First-principles data

Compound & Space group & System & Method & Remark & Bulk elastic modulus [GPa] & measured \\
\hline
In2O3 & P-3m1 & - & vdW-DF-C09 & - & 154 & In2O3 (Ia-3): bulk modulus 184 GPa (powder, synchrotron XRD in diamond anvil cell at room temperature) \\
CuAu-ordered GaP$_{0.5}$As$_{0.5}$ & P$\bar{4}$m2 & on the lattice of Al2PAs & LDA & - & 78 & - \\
rock-salt TiN & Fm-3m & - & PBEsol & - & 301 & bulk modulus 318 GPa (rock-salt) \\
Mn2IrPd & P4/mmm & - & PET-OMat-S (machine-learned potential) & not the ground state & 138 & - \\
face-centered cubic elemental magnesium & - & - & PBE & - & 36 & Mg (P63/mmc): bulk modulus 34 GPa (polycrystal, 298 K, approximate) \\
WNbO$_4$ & P$\bar{4}$2$_1$m & - & CHGNet 0.3.0 (machine-learned potential) & doubtful: it relaxed to a cell whose proportions differ from the given one's by over 8% & 166 & - \\
wurtzite GaP & P63mc & - & r2SCAN & - & 90 & GaP (F-43m): bulk modulus 88.2 GPa (300 K, from measured elastic constants) \\
Li$_2$TaSbO$_6$ & R$\bar{3}$ & - & AM05 & - & 144 & - \\